Computed values

In experiments on bulk AsP (alloy, Cmce), the band gap is 0.23 eV (FTIR absorption). When an atomically thin sheet of AsP in P3m1, trigonal (1L) is calculated with HSE06+D3(BJ), the calculated smallest direct gap is 2.952 eV.
We ran PBEsol on the (010) surface of MgCdSe2 in Cm (4.3 Å film) and found that its surface energy is 0.36 J/m².
We ran PBEsol on sodium at a substitutional site (Na(V)) in V in Im-3m, cubic (1-in-32 replacement) and found that its substitution energy is 3.99 eV.
We ran PBEsol on the (010) surface of InGa3N2As2 in Cm (5.4 Å film) and found that its surface energy is 0.28 J/m².
When TmAu2(001) in I4/mmm, tetragonal (film thickness 9.0 Å) is calculated with PBEsol+SOC, the magnetic moment is 0.39 μB per atom.
We ran HSE06 on a neutral Zn vacancy (site 3 of 3) in Mg3CdZn3O7 in R3m (42-atom cell) and found that its calculated widest gap near the Fermi level is 1.154 eV, its net spin moment of the cell is 2 μB and its largest spin moment on one atom is 0.460 μB.
We ran r2SCAN on La3Ni2Ge2(100) in Immm, orthorhombic (film thickness 10.6 Å) and found that its density of states within about 0.2 eV of the Fermi level is 0.676 states/eV per atom.
When a (001)-oriented film of CmAs (~12 Å thick, outermost Cm replaced by Sn) is calculated with PBEsol, the density of states within about 0.2 eV of the Fermi level is 0.266 states/eV per atom, the spin polarisation near the Fermi level is 23.87 % and the largest spin moment on one atom is 6.619 μB.
We ran r2SCAN on a (110) film of Ir2Co (about 9 Å thick ({100} on the underlying cubic axes)) (remark: doubtful) and found that its work function is 5.25 eV.
We ran optB88-vdW on Sr4IrO6 in R-3c, rhombohedral (remark: doubtful: the smearing may have much effect on the result) and found that its magnetic moment is 0.04 μB per atom.
We ran HSE06 on a neutral carbon interstitial defect (C(i)) in Mo2CrIr5 in Amm2, orthorhombic (relative to the pure elements, supercell of 32 atoms) (remark: doubtful: it includes the strain energy of another functional's geometry) and found that its formation energy is 1.41 eV.
When a zinc substitutional on tin (Zn(Sn)) in L12 Ni3Sn in Pm-3m, cubic (1-in-8 replacement) is calculated with LDA (remark: doubtful: it includes the strain energy of another functional's geometry), the substitution energy is 0.46 eV.
We ran MS0 on RbGaF3 in P-1, triclinic and found that its calculated band gap is 5.44 eV.
When neutral niobium on the chromium site (Nb(Cr)) in Nb3Cr in Fm-3m, cubic (Nb-rich environment, 32 atoms per supercell) is calculated with PBEsol, the formation energy is 0.18 eV.
When Ba2Mg6In(100) in C2/m, monoclinic (film thickness 10.6 Å) is calculated with HISS (remark: doubtful: it includes the strain energy of another functional's geometry), the surface energy is 0.48 J/m².
We ran PBEsol+DMFT on a chlorine substitutional on sulfur (Cl(S)) (next to 2 Ta and 1 V) in Ta2MoVS8 in Pmm2, orthorhombic (x_Cl = 6.25%) and found that its largest lasting moment of a d shell in the paramagnet is 0.619 μB and its largest instantaneous moment of a d shell is 1.900 μB.
We ran HSE06@PBE on a neutral oxygen vacancy (V(O)) (next to 1 Si) in ordered HfGe0.5Si0.5O4 in C2, monoclinic (24-atom simulation cell) and found that its calculated widest gap near the Fermi level is 3.677 eV and its calculated gap between filled and empty levels is 3.677 eV.
When Rh5Ni4(001) in I4/mmm, tetragonal (film thickness 5.5 Å) is calculated with PBEsol, the magnetic moment is 0.24 μB per atom.
When ordered Si0.5Sn0.375Ge0.125 in P-43m, cubic is calculated with LAK, the density of states within about 0.4 eV of the Fermi level is 0.007 states/eV per atom.
When Hf2TiCrN4(100) in I-4m2, tetragonal (film thickness 8.8 Å) is calculated with r2SCAN, the work function is 2.54 eV.
We ran HSE06 on Ba2CuGe3 in Fmmm, orthorhombic and found that its density of states within about 0.4 eV of the Fermi level is 0.214 states/eV per atom.
When the (010) surface of MgVO3 in Cmcm (15.2 Å film) is calculated with HSE06, the calculated band gap is 3.59 eV.
When an atomically thin sheet of ScInS3 in P2_1/m, monoclinic (1L) is calculated with r2SCAN+D3(BJ), the hole mass (harmonic mean over directions) is 0.462 m_e.
When the (110) surface of YSO in Cmce (5.1 Å film) is calculated with HSE06, the mean distance to the nearest neighbour is 2.071 Å, the distance between the film's outermost nuclei is 4.543 Å and the shortest distance between two atoms is 2.007 Å.
When HfMo2N3 in P6_322, hexagonal is calculated with PET-OMat-S (machine-learned potential), the elastic constant C44 is 213.5 GPa, the Poisson's ratio (Hill average) is 0.268, the longitudinal speed of sound in a polycrystal is 6.927 km/s, the transverse speed of sound in a polycrystal is 3.900 km/s and the elastic Debye temperature is 586.4 K.
We ran LDA on Si substituting for Ge (site 2 of 3) in Y2AgNi3Ge4 in C222 (1 in 12) and found that its density of states within about 0.4 eV of the Fermi level is 0.475 states/eV per atom.
When a neutral arsenic vacancy (V(As)) (site 1 of 4) in BeAs2 in P2_1/c, monoclinic (As-rich environment, 48 atoms per supercell) is calculated with LDA (remark: doubtful: it includes the strain energy of another functional's geometry), the formation energy is 2.99 eV.
We ran HSE06 on a neutral B vacancy (site 3 of 3) in Ga2AlB3As6 in Cm (48-atom cell, from the pure elements) (remark: doubtful: it includes the strain energy of another functional's geometry) and found that its formation energy is 2.30 eV.
We ran HISS on the (110) surface of Mo3Cr4 in I4/mmm (10.5 Å film) (remark: doubtful: it includes the strain energy of another functional's geometry) and found that its surface energy is 3.53 J/m².
When the (11-20) surface of LaFe in R-3m (7.9 Å film) is calculated with WC (remark: doubtful: it includes the strain energy of another functional's geometry), the surface energy is 1.44 J/m².
When MgInBr3(001) in Pnma, orthorhombic (film thickness 22.7 Å) is calculated with PBEsol, the electron affinity is 3.82 eV.
When ordered Hf0.5Ti1.5CrIr in I4mm, tetragonal is calculated with PBEsol, the formation energy is -0.48 eV per atom.